DFT results

Within SevenNet-l3i5 (machine-learned potential), Zr$_{6}$AuGa (Pm$\bar{3}$) is found to have a G$_{VRH}$ of 28.94 GPa, an E$_{VRH}$ of 79.25 GPa, an elastic stiffness constant C$_{11}$ of 158.3 GPa, an elastic stiffness constant C$_{12}$ of 72.30 GPa, an elastic stiffness constant C$_{44}$ of 22.10 GPa and a polycrystalline Poisson's ratio ν (Hill average) of 0.369.

W$_{2}$Ru$_{6}$Al$_{3}$Ga (I4mm) was studied in DFT-LDA (remark: doubtful: it includes the strain energy of another functional's geometry), where its formation energy per atom equals -0.4 eV atom⁻¹.

RaAuSF (P4/nmm) was studied in MS-PBEl, where its volume per atom equals 22 A^3/atom.

Within MACE-MPA-0 (machine-learned potential), AgCd$_{2}$GaO$_{4}$ (I$\bar{4}$2m) is found to have a G$_{VRH}$ of 20.10 GPa, an E$_{VRH}$ of 55.98 GPa, an elastic stiffness constant C$_{11}$ of 117.5 GPa, an elastic stiffness constant C$_{12}$ of 88.40 GPa, an elastic stiffness constant C$_{13}$ of 79.00 GPa and an elastic stiffness constant C$_{33}$ of 83.90 GPa.

Within HISS, Ga3NP2 (Pmm2) is found to have a theoretical energy band gap of 0.6 eV.

Within PBEsol+DMFT, Rh2CuGe (P4/mmm) is found to have a largest persistent d-electron local moment in the paramagnet of 0.062 μ_B, a maximum instantaneous local moment of a d shell of 1.164 μ_B and a mass enhancement m*/m of 1.136.

Within GGA-PBEsol, AgZn$_{2}$BO$_{4}$ (I$\bar{4}$2m) is found to have a wavenumber of the lowest-lying optical phonon at the Brillouin zone centre (negative if imaginary) of 74.54 1/cm.

Within optB88-vdW, MgS (P42/mnm) (remark: without LO-TO splitting) is found to have an ω$_{max}$(Γ) of 368 1/cm. In the lab, MgS (Fm-3m) shows a highest zone-centre phonon of 240 cm⁻¹ (infrared spectroscopy).

Within HSEsol, PdAuZn (Cm) (-1.5% biaxial strain in the (001) plane) is found to have a volume per atom of 15 A^3/atom.

Within HSE06 hybrid DFT, Zn$_{3}$N$_{2}$ (P$\bar{3}$m1) (remark: without LO-TO splitting) is found to have an ω$_{max}$(Γ) of 427 1/cm.

Within r2SCAN meta-GGA, SrMgPt$_{2}$Al (I$\bar{4}$m2) is found to have a theoretical density of 8.555 g/cm³, an average nearest-neighbor distance of 2.734 Å, a unit-cell parameter a of 4.232 Å, a c-axis lattice parameter of 11.47 Å and a ⟨d$_{NN}$⟩ (Sr site, 16-fold coordination) of 3.426 Å.

SnGe$_{5}$Se$_{5}$Te (P3m1) was studied in r2SCAN meta-GGA, where its formation energy per atom equals -0.2 eV atom⁻¹.

Within TPSS, Be$_{4}$CdTe$_{5}$ (I$\bar{4}$m2) is found to have a theoretical lowest direct bandgap of 1.913 eV.

Lu$_{4}$Te$_{3}$SeS$_{3}$ (C2) was studied in PET-OMAD-S+D3(BJ) (machine-learned potential), where its formation energy per atom equals -1.5 eV atom⁻¹.

SrNb2Si2C (P4/mmm) was studied in LAK, where its DOS within ~0.2 eV of E$_{F}$ equals 0.402 states/eV per atom.

Cu2O (Pn-3m) was studied in r2SCAN meta-GGA (remark: without LO-TO splitting), where its ω$_{max}$(Γ) equals 646 1/cm. In experiments on it, the highest zone-centre phonon is 605 cm⁻¹ (cuprite, single crystal, infrared reflectance with Kramers-Kronig transformation).

FePdNi$_{4}$ (F$\bar{4}$3m) was studied in HSE06 hybrid DFT, where its DOS within ~0.2 eV of E$_{F}$ equals 0.301 states/eV per atom, its spin polarization ratio near the Fermi energy equals -24.72 % and its maximum atom-resolved spin moment equals 3.629 μ_B.

Within r2SCAN+rVV10, NbNi$_{3}$ (Pm$\bar{3}$n) is found to have a volume per atom of 12 A^3/atom. As measured, NbNi3 (Pmmn) has a volume of 12.44 Å³/atom (diffraction).

MgCrBr$_{6}$ (R$\bar{3}$) was studied in GGA-PBEsol, where its B$_{0}$ equals 32 GPa.

NaBO2 (Cmc21) (+1.5% uniaxial strain along [010]) was studied in PET-OMat-S+D3(BJ) (machine-learned potential) (remark: doubtful: it relaxed to a cell whose proportions differ from the given one's by over 8%; without LO-TO splitting), where its ω$_{max}$(Γ) equals 1432 1/cm.

YCuSi (P$\bar{6}$m2) was studied in r2SCAN meta-GGA (remark: doubtful: it relaxed to a cell whose proportions differ from the given one's by over 8%), where its bulk resistivity × MFP, basal plane equals 13.88 10⁻¹⁶ Ω m² and its ρ × λ parallel to the c axis equals 16.74 10⁻¹⁶ Ω m².

Zn$_{3}$Te$_{2}$Cl$_{2}$ (I2$_{1}$3) was studied in HSE06 hybrid DFT, where its volume per atom equals 27 A^3/atom.

Within GGA-PBEsol, Pb6HgS6Se (R3m) (remark: without LO-TO splitting) is found to have an ω$_{max}$(Γ) of 243 1/cm.

Within r2SCAN meta-GGA, Ti$_{2}$Ta$_{4}$N$_{3}$ (Cm) is found to have a ⟨d$_{NN}$⟩ (Ta site, 3-fold coordination) of 2.148 Å.